First-principles data

* MgIn2S4 (P63mc), +1% uniaxial strain along [1-100]: HSE06@PBE calculated direct band gap 1.533 eV
* trigonal HfTiS2Se2 (P-3m1, trigonal), +1% biaxial strain in the (0001) plane: r2SCAN+D3(BJ) out-of-plane strain ε_⊥ for the (0001) orientation -0.495 %
* tetragonal TaAg (P4/nmm, tetragonal): DFT (PBEsol) mean density of states in a window of roughly ±0.2 eV centred on E_F 0.813 states/eV per atom, average Fermi velocity 4.073 10⁵ m/s
* AuGeSb (F-43m): MACE-MPA-0 (machine-learned potential) atomic volume 24.0 A^3/atom
* orthorhombic CBr4N2S3 (Pna2_1, orthorhombic), at 1 GPa: r2SCAN+D3(BJ) (remark: doubtful) directionally averaged hole effective mass (harmonic mean) 2.547 m₀
* CdSn2Se2Te (I4/mmm): PET-OMat-S (machine-learned potential) bulk modulus 44 GPa
* rhombohedral zinc metasilicate (ZnSiO3) (R3c, rhombohedral): rigid-ion Morse (force field) atomic volume 8.9 A^3/atom; vs expt.: ZnSiO3 (C2/c): volume = 11.05 Å³/atom (diffraction)
* tetragonal Lu4ScGa5 (P4/mmm, tetragonal): PET-OMat-S (machine-learned potential) lowest zone-center optical phonon frequency (negative if imaginary) 42.91 cm⁻¹